Simulation summary

hexagonal WSeTe (P-6m2, hexagonal); HSE06+D3(BJ) (remark: doubtful: it includes the strain energy of another functional's geometry); E − E(C2/m order, 65% unlike pairs) 13.74 meV/atom
orthorhombic CI3F (Pnma, orthorhombic), at a pressure of 6 GPa; r2SCAN0; calculated band-gap energy 3.38 eV
orthorhombic CuAlCaS3 (Cmcm, orthorhombic); r2SCAN; atomic volume 17.7 Å³/atom
monoclinic V2LaO6 (C2/m, monoclinic), under biaxial strain of +3% in the (010) plane; vdW-DF; highest spin moment of any atom 0.499 μ_B
MnPt2 (Pnma); LDA (remark: doubtful: it includes the strain energy of another functional's geometry); E_f -0.24 eV per atom
monoclinic Sn2AuSb3 (Cm, monoclinic); r2SCAN; density of states within about 0.4 eV of the Fermi energy 0.244 states/eV per atom
monoclinic C6H5NO3 (P21/m, monoclinic), at a pressure of 2 GPa; rev-vdW-DF2; hole effective mass (harmonic mean over directions) 2.133 m0
cubic CuMn2Si (F-43m, cubic); PBEsol (remark: doubtful); D_calc 7.355 g cm⁻³; nearest-neighbor distance averaged over all atoms 2.454 Å; a 5.667 Å; Cu-site bond length averaged over the 8 nearest neighbours 2.454 Å
monoclinic Ga2TeSe4 (C2/m, monoclinic); rVV10; hole effective mass (harmonic mean over directions) 0.461 m0
tetragonal Al5NiCo4 (P4/mmm, tetragonal); HSE06; density of states within about 0.2 eV of the Fermi energy 0.166 states/eV per atom
hexagonal VTe2 (P63mc, hexagonal), at a pressure of 0.5 GPa; r2SCAN+rVV10 (remark: doubtful); magnetic moment per atom 0.43 μB/atom
rhombohedral YOBr (R-3m, rhombohedral); LDA; electron effective mass 1.24 m0
tetragonal AlNb4Ti5 (P4/mmm, tetragonal); r2SCAN+SOC; calculated band-gap energy 0.00 eV
Cu2InAlSe4 (Ama2); HSE06 (remark: doubtful: it includes the strain energy of another functional's geometry); relative energy vs. I-42m ordering 35.42 meV/atom
orthorhombic Mo3ZrS8 (Imm2, orthorhombic); r2SCAN+D3(BJ); distance from sulfur to the furthest atom in its first coordination sphere 2.572 Å
rhombohedral Sr2AsF (R-3m, rhombohedral); PBEsol; atomic volume 25.1 Å³/atom
monoclinic Au6PtCoMn (Cm, monoclinic); r2SCAN; D_calc 16.73 g cm⁻³; nearest-neighbor distance averaged over all atoms 2.782 Å; a 9.144 Å; b-axis lattice constant 4.057 Å; unit-cell edge length c 8.539 Å; conventional unit cell angle β 110.9 deg
hexagonal Al3Cu2Gd (P6/mmm, hexagonal); PBEsol; D_calc 6.174 g cm⁻³; nearest-neighbor distance averaged over all atoms 2.618 Å; a 5.312 Å; unit-cell edge length c 4.021 Å; Gd-site bond length averaged over the 18 nearest neighbours 3.243 Å
orthorhombic Bi3Sc4Se (Cmmm, orthorhombic), at a pressure of 3 GPa; r2SCAN; atomic volume 24.5 Å³/atom
tetragonal PtPd6Fe (P4/mmm, tetragonal); PET-OMat-S (machine-learned potential); B0 139 GPa
4H(a)-TaSe2, (0001) in-plane biaxial strain of +4.5%, no out-of-plane cell relaxation; r2SCAN+rVV10; density of states within about 0.4 eV of the Fermi energy 0.697 states/eV per atom
Y2Ag (P-62m), at 1 GPa; r2SCAN; volume change -1.691 %
tetragonal AlPb2AgLa (I-4m2, tetragonal), fixed LaAgGa2Al cell; PBEsol; density of states within about 0.2 eV of the Fermi energy 0.413 states/eV per atom
monoclinic C5H5Cl3Ti (P21/m, monoclinic), at a pressure of 2 GPa; rVV10; atomic volume 12.5 Å³/atom [experimental value: C5H5Cl3Ti (P21/m) at ambient pressure: volume = 14.71 Å³/atom (296 K, diffraction)]
tetragonal Al5Cu2Ta (I4/mmm, tetragonal), at a pressure of 6 GPa; EAM (force field); atomic volume 14.7 Å³/atom
orthorhombic IrGe (Pnma, orthorhombic), at a pressure of 3 GPa; r2SCAN; distance from germanium to the furthest atom in its first coordination sphere 2.584 Å; volume change -1.613 %
Al3P2As (P3m1), at 4 GPa; PBEsol; softest optical mode frequency at q = 0 (negative if unstable) 68.94 cm⁻¹; mean electronic dielectric constant ε∞ 8.609; isotropically averaged refractive index n(λ → ∞) 2.934; optical anisotropy Δn (ne − no) 0.000
orthorhombic MnTa11 (Cmmm, orthorhombic); r2SCAN; D_calc 16.20 g cm⁻³; nearest-neighbor distance averaged over all atoms 2.781 Å; a 4.627 Å; b-axis lattice constant 13.82 Å; unit-cell edge length c 6.559 Å; Mn-site bond length averaged over the 8 nearest neighbours 2.761 Å
rhombohedral perovskite AlBiO3, under biaxial strain of +0.5% in the (11-20) plane; HSE06; a 5.382 Å; unit-cell edge length c 13.42 Å; D_calc 8.434 g cm⁻³; nearest-neighbor distance averaged over all atoms 1.946 Å; minimum first-shell coordination distance d_min of Bi 2.256 Å; distance from bismuth to the furthest atom in its first coordination sphere 2.570 Å [experimental value: unstrained AlBiO3 (R3c): a = 5.375, c = 13.391 Å (powder); unstrained AlBiO3 (perovskite, R3c): density = 8.201 g/cm³ (from unit-cell volume)]
monoclinic wolframite-type WCuO4 (P2/c, monoclinic); PBEsol (remark: not the ground state); density of states within about 0.4 eV of the Fermi energy 0.324 states/eV per atom; spin polarization near EF -44.16 %; G_VRH 41.52 GPa; Young's modulus (Voigt–Reuss–Hill average) 111.5 GPa; highest spin moment of any atom 0.617 μ_B; Poisson's ratio (Voigt–Reuss–Hill average) 0.342 [experimental value: WCuO4 (P-1): ordered moment = 0.67 μB (for Cu)]
C2N2Te3 (Pnma), at 1 GPa; DD-RSH-CAM; calculated band-gap energy 2.73 eV
rhombohedral LaYSbBi (R3m, rhombohedral), [11-20] axis strained uniaxially by +1%; PBEsol; atomic volume 32.0 Å³/atom